## K2LaBiSe4 (potassium lanthanum bismuth selenide) in No. 10
DFT-r2SCAN results
density: 4.888 g/cm³
mean distance to the nearest neighbour: 3.075 Å
lattice constant a: 7.549 Å
lattice constant b: 4.366 Å
lattice constant c: 8.053 Å
β of the conventional cell: 108.3 °

## Sr-Au-Bi compound SrAuBi in No. 186, neutral point defect V_Bi, 24-atom supercell, referenced to the pure elements
DFT-PBEsol results
remark: doubtful
formation energy: 2.15 eV

## TiCuSb (titanium copper antimonide) in No. 139, (001) surface plane, 13.4 Å thick
DFT-r2SCAN results
surface energy: 0.80 J/m2

## Fe7Co in P-6m2, (11-20) surface, 4.9 Å film
DFT (LDA) results
remark: doubtful
density of states within about 0.2 eV of the Fermi level: 2.250 states/eV per atom

## L12 Pt3Ti, point defect In_Pt, 8.33% In-doped
DFT-HSE06 results
density of states within about 0.4 eV of the Fermi level: 0.686 states/eV per atom

## Bi2Al4O9 (bismuth aluminum oxide) in No. 55, point defect Ti_Bi, substitution level 1/4
r2SCAN+D3(BJ)-ATM results
net spin moment of the cell: 1 μB
largest spin moment on one atom: 0.636 μB

## NO2SrTa in No. 108, point defect C_N, substitution level 1/8
r2SCAN-L results
calculated widest gap near the Fermi level: 0.883 eV
calculated gap between filled and empty levels: 0.288 eV
experiment: undoped NO2SrTa (tetragonal perovskite, I4/mcm): band gap = 2.1 eV (powder, diffuse reflectance)

## Ba-La-Au-Sn compound BaLaAu2Sn2 in No. 164, (11-20) surface plane, 7.2 Å thick
DFT-r2SCAN results
surface energy: 0.88 J/m2

## CdZn3SnO6 (cadmium zinc tin oxide) in No. 160, neutral point defect V_O (next to 1 Zn), 33-atom simulation cell
DFT-HSE06 results
calculated widest gap near the Fermi level: 1.835 eV
calculated gap between filled and empty levels: 1.835 eV

## Ge2Sb4Se3Te5 in No. 8
r2SCAN+rVV10 results
lattice constant a: 7.189 Å
lattice constant b: 4.151 Å
lattice constant c: 27.42 Å

## orthorhombic perovskite CoF3Na, (100) surface plane, 5.6 Å thick
DFT-HSE06 results
remark: not the ground state
calculated band gap: 4.62 eV

## Ba-Mn-Al-In compound Ba2Mn2AlIn5 in No. 139
DFT-r2SCAN results
remark: not the ground state
density: 6.079 g/cm³
mean distance to the nearest neighbour: 2.749 Å
lattice constant a: 7.302 Å
lattice constant c: 10.10 Å
mean distance from Al to its 2 nearest neighbours: 2.443 Å
mean distance from In to its 2 nearest neighbours: 2.588 Å